{"compound": "CaSbO4", "space_group": "P-1", "system": "(100) surface, 15.4 Å film", "method": "DFT (LDA)", "ionization energy [eV]": 6.7}
{"compound": "YFeC", "space_group": "P42/mmc", "system": "Co substituting for Fe, 1 in 8", "method": "DFT-PBEsol", "density of states within about 0.4 eV of the Fermi level [states/eV per atom]": 0.733, "spin polarisation near the Fermi level [%]": -31.05, "net spin moment of the cell [μB]": 8.277, "largest spin moment on one atom [μB]": 1.330}
{"compound": "V₃TiO₈", "space_group": "No. 21", "method": "AM05", "magnetic moment [μB per atom]": 0.2}
{"compound": "YScRh2Te2", "space_group": "P-4m2", "method": "AM05", "computed band gap [eV]": 0.5}
{"compound": "InCuAuY(1 1 0) slab", "space_group": "No. 216", "system": "slab thickness = 9.5 Å", "method": "DFT-r2SCAN", "work function [eV]": 3.9}
{"compound": "CaGa2Sn", "space_group": "Pnma", "system": "(100) surface, 10.7 Å film", "method": "v2-sregTM", "remark": "doubtful", "density of states within about 0.2 eV of the Fermi level [states/eV per atom]": 0.336}
{"compound": "TaZr₂C₂N", "space_group": "No. 156", "method": "DFT-HSE06", "density of states within about 0.4 eV of the Fermi level [states/eV per atom]": 0.227}
{"compound": "PtMn₃N", "space_group": "No. 115", "system": "neutral vacant platinum site (VPt), 40 atoms/cell", "method": "DFT-PBEsol", "mean outward shift of the defect site's first shell of neighbours [Å]": 0.027, "largest shift of a host atom [Å]": 0.067}
{"compound": "Mn₂YGe₂(1 0 0) slab", "space_group": "No. 139", "system": "slab thickness = 5.8 Å", "method": "DFT-r2SCAN", "remark": "doubtful", "work function [eV]": 4.1}
{"compound": "W₇Ta", "space_group": "No. 200", "system": "hafnium substitutional on tantalum (HfTa), 1/8 substitution", "method": "DFT-PBEsol", "substitution energy [eV]": 0.7}
{"compound": "GaCuMn(11-20) slab", "space_group": "No. 187", "system": "slab thickness = 4.1 Å", "method": "HSEsol", "work function [eV]": 4.4}
{"compound": "Zn₂MgSe₃", "space_group": "No. 119", "system": "neutral copper interstitial defect (Cuᵢ), pure-element reservoirs, 30-atom supercell", "method": "DFT-PBEsol", "formation energy [eV]": 2.3}
{"compound": "Hf2Ti4In2C", "space_group": "I4/mmm", "system": "(101) surface, 9.8 Å film", "method": "DFT-HSE06", "work function [eV]": 4.3}
{"compound": "TiSe (titanium monoselenide)", "space_group": "No. 187", "system": "(11-20) surface plane, slab thickness = 6.7 Å", "method": "DFT-PBEsol", "surface energy [J/m²]": 1.5}
{"compound": "CrNbN", "space_group": "No. 129", "system": "phosphorus substitutional on nitrogen (PN), 1/8 substitution", "method": "optB88-vdW", "density of states within about 0.4 eV of the Fermi level [states/eV per atom]": 0.421}
{"compound": "ZnHg₅SeTe₅", "space_group": "No. 1", "system": "antimony substitutional on tellurium (SbTe) (site 4 of 5), 1/15 substitution", "method": "DFT-HSE06", "remark": "doubtful: it includes the strain energy of another functional's geometry", "substitution energy [eV]": 1.3}
{"compound": "MnYSiN(1 0 0) slab", "space_group": "No. 129", "system": "slab thickness = 5.4 Å", "method": "DFT-r2SCAN", "remark": "doubtful: it includes the strain energy of another functional's geometry", "surface energy [J/m²]": 1.9}
{"compound": "SnAu₂BaSb(1 0 0) slab", "space_group": "No. 119", "system": "slab thickness = 4.7 Å", "method": "DFT-HSE06", "remark": "doubtful: it includes the strain energy of another functional's geometry", "surface energy [J/m²]": 0.6}
{"compound": "Nb3NiSe6", "space_group": "P6322", "method": "BEEF-vdW", "remark": "not the ground state", "density of states within about 0.4 eV of the Fermi level [states/eV per atom]": 0.600, "spin polarisation near the Fermi level [%]": -2.23, "largest spin moment on one atom [μB]": 0.815}
{"compound": "In₂Ir₃ScZr", "space_group": "No. 6", "method": "DFT-r2SCAN", "computed band gap [eV]": 0.0}
{"compound": "Mo₆BaTe₈", "space_group": "No. 148", "system": "neutral vacant molybdenum site (VMo), 30 atoms/cell", "method": "DFT-PBEsol", "remark": "doubtful: the average over energy may be far from the value at the Fermi level itself, and can even change the other way", "density of states within about 0.4 eV of the Fermi level [states/eV per atom]": 0.396}
{"compound": "NiHf₄Si", "space_group": "No. 124", "system": "neutral vacant hafnium site (VHf), 24 atoms/cell", "method": "DFT-r2SCAN", "density of states within about 0.4 eV of the Fermi level [states/eV per atom]": 0.875}
{"compound": "Zn₄PtLa₅(1 1 0) slab", "space_group": "No. 123", "system": "slab thickness = 10.4 Å", "method": "HSE03", "density of states within about 0.2 eV of the Fermi level [states/eV per atom]": 0.709}
{"compound": "pyrite-type zinc peroxide(1 1 0) slab", "system": "slab thickness = 6.9 Å", "experiment": "ZnO2 (Pa-3): band gap 4.6 eV (nanostructure, optical absorption)", "method": "DFT-HSE06", "computed band gap [eV]": 3.3}
{"compound": "AlRuMo", "space_group": "No. 107", "method": "r²SCAN+SOC", "formation energy [eV per atom]": -0.4}
{"compound": "VGeO₄", "space_group": "No. 82", "method": "DFT-r2SCAN", "largest spin moment on one atom [μB]": 0.798}
{"compound": "FeNaSe₂O₈", "space_group": "No. 12", "system": "hydrogen substitutional on oxygen (HO) (site 3 of 3), 1/24 substitution", "method": "LDA+U", "net spin moment of the cell [μB]": 14, "largest spin moment on one atom [μB]": 4.080}
{"compound": "AlMoHf₆", "space_group": "No. 139", "method": "DFT-r2SCAN", "formation energy [eV per atom]": -0.1}
{"compound": "Ta2NbRu2Cu", "space_group": "P4mm", "system": "(110) surface, 6.4 Å film", "method": "DFT (LDA)", "work function [eV]": 4.4}
{"compound": "Rh₃Fe₂Cr(0 1 0) slab", "space_group": "No. 65", "system": "slab thickness = 11.2 Å", "method": "PET-OMat-S (machine-learned potential)", "surface energy [J/m²]": 2.3}
{"compound": "Ag₃K₂RbC₆", "space_group": "No. 12", "method": "DFT-PBEsol", "bulk modulus [GPa]": 32}
{"compound": "Cd2SiF8", "space_group": "C2/m", "method": "DFT-r2SCAN", "mean distance from Cd to its 6 nearest neighbours [Å]": 2.274}